Computed values

compound, space group, system, theory, result, observed
BaAu2Ga2, #139, (103) surface, r²SCAN+rVV10, WF 3.53 eV, -
MgAs2, #98, temperature: 300, Boltzmann equation in r²SCAN, "average κ_L at 300 K (BTE, r2SCAN) 7.34 W/m-K; r2SCAN phonon thermal conductivity κ_ph in the direction of poorest heat conduction at 300 K 6.31 W/m-K; κ_L,max/κ_L,min (r2SCAN, 300 K) 1.5; r2SCAN average phonon linewidth-to-frequency ratio at 300 K 0.8 %; coherence fraction κ_C/(κ_P + κ_C) at 300 K from r2SCAN BTE calculations 1.00 %", -
NaLiSn2Br3Cl3, #146, -, r²SCAN+rVV10, "maximum electromechanical coupling coefficient k_t² 33.9 %; highest longitudinal piezoelectric charge constant 93.4 pC/N; maximum longitudinal piezoelectric constant e_33 1.06 C/m²; largest transverse piezoelectric stress coefficient e31,f of a film clamped in plane 0.80 C/m²; piezoelectric voltage coefficient g_33 along the direction of its maximum 460.5 mV m/N; highest thin-film figure of merit for energy harvesting (e31,f²/ε) 4.0 GPa", -
triclinic WO3, #2, -, r²SCAN+U, atomic volume 13.3 Å3/atom, volume 13.19 Å³/atom (diffraction)
K3LiGeO4, #61, -, r2SCAN meta-GGA, atomic volume 16.3 Å3/atom, -
SbAsTe2S, #156, -, r²SCAN+rVV10, calculated E_g 0.64 eV, -
K2Ag2Au, #71, -, r²SCAN+rVV10, ratio of the second-largest to the largest principal plasma energy 0.90; solar absorptance of a flat surface 47 %; daylight transmittance at a film thickness of 10 nm 53 %; LSPR quality factor −ε′/ε″ (λ = 633 nm) 0.83; 633 nm reflectivity 49 %; reflectance difference between polarizations at 633 nm 66 points, -
Cu4Ga3, #160, -, r2SCAN meta-GGA, magnetic moment per atom 0.00 μ_B/atom, -